Computed values

Compound	Symmetry	System	Theory	Atomic volume [Å³/atom]	measured
In2AlGaPAs3	Cm	-	SevenNet-0+D3(BJ) (machine-learned potential)	24.7	-
CaYAu2Li2	Cm	-	HISS	21.7	-
2H-niobium diselenide	-	+4.5% biaxial strain in the (0001) plane	r²SCAN+rVV10	24.2	unstrained NbSe2 (P63/mmc): volume 21.44 Å³/atom (diffraction)
ScYInGa	P4mm	-	MACE-MPA-0 (machine-learned potential)	23.1	-
La2Al2TeSe3	Pm	-	optPBE-vdW	26.5	-
CoPb2I6	C2/m	-	r²SCAN+rVV10	39.2	-
Al4N3As	Cm	-	r2SCAN	13.0	-
Mo3Sb	Pm-3n	-	r2SCAN	16.5	-